{"formula": "ordered W₀.₅Mo₀.₅", "sg": "Cmmm", "xc": "AM05", "density of electronic states g(E) within roughly 0.2 eV on either side of the Fermi level [states/eV per atom]": 0.540, "mean magnitude of the group velocity on the Fermi surface [10⁵ m/s]": 7.773}
{"formula": "Mo₆PtCu", "sg": "Pm3̄", "xc": "hybrid DFT (HSE06)", "calculated Eg [eV]": 0.00}
{"formula": "SrSbO3", "sg": "R-3", "xc": "hybrid DFT (HSE06)", "ΔHf [eV atom⁻¹]": -2.00}
{"formula": "ordered PbS₀.₆Se₀.₄", "sg": "C2/m", "xc": "TASK", "calculated Eg [eV]": 1.47}
{"formula": "BaHfN2O8", "sg": "C2/m", "xc": "DFT-PBEsol", "remark": "doubtful", "average electron effective mass [mₑ]": 1.42}
{"formula": "ordered Zr₀.₅Ti₀.₅Te₂Br₂", "sg": "C2", "xc": "BEEF-vdW", "ΔHf [eV atom⁻¹]": -0.92}
{"formula": "AgInS2", "sg": "Pmn21", "experimental value": "AgInS2 (R-3m): volume 19.76 Å³/atom (diffraction)", "xc": "r2SCAN+D3(BJ)-ATM", "average volume per atom [Å3/atom]": 24.6}
{"formula": "LaCuSb₂", "sg": "P4/nmm", "xc": "hybrid DFT (HSE06)", "remark": "doubtful", "density of electronic states g(E) within roughly 0.2 eV on either side of the Fermi level [states/eV per atom]": 0.203}
{"formula": "MgRh2In", "sg": "Fm-3m", "xc": "r2SCAN+rVV10", "density of electronic states g(E) within roughly 0.2 eV on either side of the Fermi level [states/eV per atom]": 0.316, "mean magnitude of the group velocity on the Fermi surface [10⁵ m/s]": 7.322, "direction-averaged ωp [eV]": 5.636, "product of resistivity and electron mean free path, averaged over directions [10⁻¹⁶ Ω m²]": 12.48}
{"formula": "ordered In₀.₇₅Al₀.₂₅As", "sg": "P3m1", "xc": "hybrid DFT (HSE06)", "calculated Eg [eV]": 0.81}
{"formula": "RbSnAs", "sg": "P3m1", "xc": "PET-OMat-S+D3(BJ) (machine-learned potential)", "remark": "without LO-TO splitting", "highest-frequency Γ mode without LO–TO splitting [cm-1]": 212}
{"formula": "LaAsO3", "sg": "R3m", "xc": "DFT (r2SCAN)", "average electron effective mass [mₑ]": 1.03}